With r²SCAN, we obtain for a neutral C vacancy in Hf2TaNbC4 (I-4m2) an energy of a vacancy of the most electronegative element of 0.87 eV and a change of the net moment by a vacancy of 0.00 μB.
Calculations on Cu2Ta4O11 (#15) with r²SCAN yield a density of 8.16 g/cm³, an energy above competing phases of 33 meV/atom and a cohesive energy of 6.77 eV/atom.
Calculations on dibarium trisilicate (Ba2Si3O8) (#14) with HSE06 yield a formation energy of -3.06 eV/atom. Experimentally, it has a formation enthalpy of -4194 kJ/mol (298 K, calorimetry).
Calculations on Zr2Te (#129) with r²SCAN yield a net magnetic moment of 0.00 μB/atom.
With r²SCAN+rVV10, we obtain for the (110) surface of ThScBi (I4/mmm) a surface energy of 1.22 J/m2.
With r²SCAN, we obtain for CsBC8 (#194) a density of 2.61 g/cm³, an energy above competing phases of 14 meV/atom, a cohesive energy of 6.90 eV/atom and a states at Fermi level of 0.01 per eV per atom.
Calculations on a CaPdPb2(010) slab (#63) (slab: large) with r²SCAN yield an adsorption energy of H by r2SCAN of 0.07 eV, an adsorption energy of CO by r2SCAN of -0.66 eV and an adsorption energy of H less that of CO by r2SCAN of 0.73 eV.
With r²SCAN, we obtain for NdIrIn (#189) a volume of 22.5 Å³/atom.
Calculations on Ba7Zr8O24 (#221) with r²SCAN yield a formation energy of -3.46 eV/atom.
Calculations on Na2Mg7Sn2As8 (#115) with HSE06 yield a calculated band gap of 0.95 eV.
Calculations on Ge2SbTe4 (#166) with r²SCAN+rVV10 yield a net magnetic moment of 0.00 μB/atom.
With r²SCAN+rVV10, we obtain for the (001) surface of ZrW2O8 (P-1) a semilocal ionisation energy of 9.14 eV and a semilocal electron affinity of 7.14 eV.
With r²SCAN, we obtain for CaBe2Ge2-type ThCo2P2 a calculated band gap of 0.00 eV.
With r²SCAN+rVV10, we obtain for an AlPoI(101) slab (#14) a surface energy of 0.22 J/m2.
With r²SCAN, we obtain for HfTiRu2 (#123) a bulk modulus of 216 GPa.
Calculations on AsSe2 (#5) with HSE06 yield a calculated least direct gap of 1.87 eV.
With r²SCAN, we obtain for Ca15PoS14 (#164) a net magnetic moment of 0.00 μB/atom.
Calculations on Ti2Ir3O10 (Cmmm) with r²SCAN yield a net magnetic moment of 0.00 μB/atom.
Calculations on Li5ScS4 (#59) with r²SCAN yield a net magnetic moment of 0.00 μB/atom.
With r²SCAN, we obtain for TiCuSi (#62) a density of 5.68 g/cm³, an energy above competing phases of -41 meV/atom, a cohesive energy of 4.98 eV/atom and a states at Fermi level of 0.56 per eV per atom.
With r²SCAN, we obtain for Gd16Cu15BO48 (#12) (remark: the magnetic order is undecided) a largest atomic moment of 6.89 μB, a magnetisation of 0.73 T and a size of the spin polarisation at Fermi level of 27 %.
Calculations on Mn3Fe3SiBP (#174) with r²SCAN yield a largest atomic moment of 2.93 μB, a magnetisation of 1.73 T, a size of the spin polarisation at Fermi level of 35 % and a lead of parallel spins over the best other order of 34 meV per magnetic atom.
Calculations on Cu2Si2O5 (#13) with r²SCAN+U+rVV10 yield a volume of 13.8 Å³/atom.
Calculations on Ge17Se2 (P21/m) with r²SCAN+rVV10 yield a net magnetic moment of 0.00 μB/atom.